## Cd2AlNbS6 (R3), biaxial ε∥ = +1.5%, (11-20) plane
DFT (PBE) results
strain-induced change in total energy: 2.232 meV atom⁻¹
mean in-plane stress (negative in compression): 1.199 GPa

## Ga3As2Sb (I-4m2)
PW91 results
mean atomic volume: 26 Å^3/atom

## cubic SrHfO3 (Pm-3m), at 6 GPa
DFT-LDA results
mean atomic volume: 13 Å^3/atom

## ordered PbHf0.5Zr0.5O3 (P4/mmm)
DFT-LDA results
remark: doubtful: it includes the strain energy of another functional's geometry
E_f: -2.9 eV/atom

## TiWC (P3m1)
MACE-MPA-0 (machine-learned potential) results
polycrystalline shear modulus in the Voigt-Reuss-Hill approximation: 110.9 GPa
polycrystalline Young's modulus (Hill): 291.5 GPa
single-crystal elastic constant C11: 450.1 GPa
single-crystal elastic constant C12: 182.2 GPa
single-crystal elastic constant C13: 152.3 GPa
single-crystal elastic constant C33: 487.0 GPa

## delafossite CuInO2 (R-3m), biaxial ε∥ = -1%, (0001) plane
DFT (PBEsol) results
remark: without LO-TO splitting
highest-frequency Γ mode without LO–TO splitting: 659 1/cm
lab value: unstrained CuInO2 (3-layer polytype, R-3m): highest zone-centre phonon = 678 cm⁻¹ (powder, Raman)

## ZrWO5 (Pm), biaxial ε∥ = +2%, (001) plane
r2SCAN meta-GGA results
mean atomic volume: 14 Å^3/atom

## CoPtNi2 (P2/m)
SevenNet-0 (machine-learned potential) results
remark: without LO-TO splitting
highest-frequency Γ mode without LO–TO splitting: 262 1/cm

## Al3As2Sb (I-4m2)
PET-OMat-S+D3(BJ) (machine-learned potential) results
mean atomic volume: 25 Å^3/atom

## ZrTi2MoSi8 (C222)
DFT (PBE) results
E_f: -0.5 eV/atom

## WMo2Si6 (C222), (010)-plane biaxial strain: +1%, cell clamped out of plane
PET-OMat-S (machine-learned potential) results
strain-induced change in total energy: 4.147 meV atom⁻¹
mean in-plane stress (negative in compression): 4.813 GPa

## InBNSb (R3m), uniaxial strain ∥ [11-20]: +1.5%
SevenNet-l3i5 (machine-learned potential) results
strain-induced change in total energy: 0.589 meV atom⁻¹
applied uniaxial stress (σ > 0 for tension): 0.689 GPa

## YLuRu6C4 (P6/mmm), biaxial ε∥ = +1.5%, (0001) plane
DFT (PBEsol) results
calculated electronic band gap: 0.0 eV

## Ti2V2Mn2FeCo (P4mm), uniaxial strain ∥ [001]: +1%
SevenNet-0 (machine-learned potential) results
strain-induced change in total energy: 0.639 meV atom⁻¹
applied uniaxial stress (σ > 0 for tension): 1.644 GPa

## ordered CoGe1.75Si0.25 (C2), +1.5% axial strain along [100] at fixed cross-section
DFT-LDA results
mean density of states in a window of roughly ±0.4 eV centred on EF: 0.447 states/eV per atom

## Ti3CN2 (P-3m1), biaxial ε∥ = +1.5%, (0001) plane
DFT-LDA results
lowest optical phonon frequency at Γ (imaginary shown as negative): 183.4 1/cm

## Hf6CoNi3Si6 (Cm), biaxial ε∥ = -1.5%, (001) plane
DFT (PBEsol) results
mean density of states in a window of roughly ±0.4 eV centred on EF: 0.543 states/eV per atom
mean in-plane stress (negative in compression): -5.472 GPa

## ZrTa2TiSi4 (Pmmm)
DFT (PBEsol) results
mean density of states in a window of roughly ±0.2 eV centred on EF: 0.491 states/eV per atom

## HfMoSi2 (Pmm2)
DFT (PBE) results
calculated electronic band gap: 0.0 eV

## fluorite-type CrH2
DFT (PBE) results
remark: not the ground state; doubtful: it includes the strain energy of another functional's geometry
E_f: 0.1 eV/atom

## SiGe (I-4m2), -2.4% biaxial strain in the (001) plane
GLLB-SC results
effective mass of electrons: 0.27 m0

## Zr3Ga2 (P4/mbm), +3% shear strain between [100] and [001]
DFT (PBEsol) results
mean density of states in a window of roughly ±0.2 eV centred on EF: 1.076 states/eV per atom
strain-induced change in total energy: 4.857 meV atom⁻¹
shearing stress: 2.670 GPa

## WMoS2Se2 (P-6m2), -1% biaxial strain in the (0001) plane
PBE+D3(BJ) results
a-axis lattice constant: 3.182 Å
length of lattice vector c: 12.46 Å
density ρ: 7.627 g cm⁻³
average nearest-neighbor distance ⟨dNN⟩: 2.462 Å
shortest Se–neighbor distance in the first coordination shell: 2.518 Å
first-shell Se bond distance (max.): 2.518 Å

## GeSc2SeTe3 (Imm2), +3% axial strain along [001] at fixed cross-section
DFT (PBEsol) results
strain-induced change in total energy: 6.811 meV atom⁻¹
applied uniaxial stress (σ > 0 for tension): 2.296 GPa